Computed values

We ran TASK on a 2D sheet of MgCl2 (biaxial in-plane strain ε = -0.5%) and found that its ionisation energy is 8.88 eV. We ran DFT (PBEsol) on BaLi4P2 [No. 166] and found that its ΔHf is -0.81 eV/atom. When Sc6Ni2Ru3 [Immm] is calculated with SevenNet-l3i5 (machine-learned potential), the bulk modulus B0 is 96 GPa. We ran SCAN+rVV10 on C10H6Cl2N2S2 [No. 2] and found that its CBM effective mass is 0.94 m_e. We ran SCAN+rVV10 on Ta2Cr3C2N3 [P3m1] and found that its calculated band gap is 0.00 eV. When Li2TlAsS4 [No. 121] (biaxially strained by +1.5% in the (100) plane) is calculated with r2SCAN meta-GGA, the median optical excitation energy is 5.917 eV, the E_strained − E_unstrained is 1.371 meV atom⁻¹ and the average in-plane stress (tensile positive) is 0.642 GPa. When BaCa3Au6Cu2 [No. 160] is calculated with DFT (PBEsol), the ΔHf is -0.48 eV/atom. We ran HSE06 hybrid DFT on Pd4NiAuSn2 [No. 47] and found that its calculated band gap is 0.00 eV. When PbHfS3 [R-3] is calculated with MACE-MPA-0 (machine-learned potential), the atomic volume is 25.2 A^3/atom. When PbHfS3 (Pnma) is measured, the volume is 23.40 Å³/atom (diffraction). We ran SOGGA on Ag2HgSnSe4 [No. 31] (uniaxial strain ε = +2% along [001]) and found that its E_strained − E_unstrained is 1.916 meV atom⁻¹ and its longitudinal stress in uniaxial tension (+) or compression (−) is 1.154 GPa. We ran DFT (PBEsol) on NaBiPb2O6 [No. 99] and found that its CBM effective mass is 0.29 m_e. We ran DFT (PBEsol) on BiTe [F-43m] and found that its atomic volume is 44.9 A^3/atom. In the lab, BiTe (P-3m1) shows a volume of 33.94 Å³/atom (diffraction). We ran DD-RSH-CAM on C2H2N4O12 [No. 14] and found that its calculated band gap is 9.41 eV. We ran SCAN+rVV10 on Ti2BiAs [R-3m] and found that its ΔHf is -0.59 eV/atom. We ran r2SCAN meta-GGA on ZrWTi2Si4 [Pmmm] and found that its atomic volume is 15.3 A^3/atom. We ran HSE12s on Sr2BiAsO2Te3 [No. 8] (lattice fixed to that of Sr2BiSbO2Te3) and found that its calculated min. direct gap is 1.419 eV. We ran TPSS on Hf2IrRhPd2Ga2 [P-4m2] and found that its electronic density of states near the Fermi level (within about 0.2 eV) is 0.594 states/eV per atom. We ran r2SCAN+rVV10 on TiNiPt2AlGa [No. 25] (Pmm2 site ordering, fraction of unlike pairs = 50%) (remark: doubtful: it includes the strain energy of another functional's geometry) and found that its E − E(Pmm2 order, 0% unlike pairs) is -5.532 meV atom⁻¹. When TiGeO4 [No. 82] (biaxially strained by +1.5% in the (001) plane) is calculated with DFT (PBEsol) (remark: doubtful), the mh* (harmonic average over directions) is 3.084 m_e. When BaVI4 [No. 10] is calculated with r2SCAN+rVV10, the calculated band gap is 1.92 eV. We ran PET-OMat-S (machine-learned potential) on Fe4Ti3Si [No. 229] (external pressure of 10 GPa) and found that its atomic volume is 11.7 A^3/atom. When Co4Ni3Pt [P2/m] is calculated with PBEsol+SOC, the total magnetic moment per atom is 1.11 μB/atom. When BaSrGa4O8 [No. 1] is calculated with DFT (PBEsol), the ρ is 5.005 g cm⁻³, the mean nearest-neighbour distance is 1.943 Å, the lattice parameter a is 5.251 Å, the lattice parameter b is 5.281 Å, the c lattice constant is 8.667 Å and the average Ga-site bond length (4 nearest neighbors) is 1.848 Å. We ran HSE06 hybrid DFT on TlSbP2S6 [No. 4] and found that its calculated band gap is 3.03 eV. As measured, it has a band gap of 2.34 eV (powder, diffuse reflectance). We ran PET-OMat-S (machine-learned potential) on ordered PbSe0.8Te0.2 [No. 139] (remark: without LO-TO splitting) and found that its highest optical phonon frequency at Γ is 133 cm^-1. When Ti7Ni [No. 229] is calculated with HSE06 hybrid DFT, the bulk modulus B0 is 124 GPa. We ran HSE06 hybrid DFT on CaCuAuSn2 [No. 1] and found that its electronic density of states near the Fermi level (within about 0.4 eV) is 0.321 states/eV per atom. We ran rVV10 on C10H4Cl4N2O2 [C2/c] (at 6 GPa) and found that its minimum optical phonon frequency ω_min at the Γ point (imaginary modes negative) is 34.20 cm^-1. We ran rVV10 on C2N2Se [No. 64] (external pressure of 8 GPa) and found that its minimum optical phonon frequency ω_min at the Γ point (imaginary modes negative) is -25.92 cm^-1. We ran LAK on Co2AgGe4 [R-3m] (remark: doubtful: it includes the strain energy of another functional's geometry) and found that its ΔHf is 0.21 eV/atom. When HgTeSe2 [No. 12] is calculated with optB88-vdW, the atomic volume is 28.6 A^3/atom. When HfZrMo4O16 [C2/m] (+3% uniaxial strain along [100]) is calculated with DFT (PBEsol), the lattice parameter a is 15.12 Å, the lattice parameter b is 5.932 Å, the c lattice constant is 9.905 Å, the ρ is 4.115 g cm⁻³, the mean nearest-neighbour distance is 1.787 Å and the d_min(Zr–first shell) is 2.069 Å.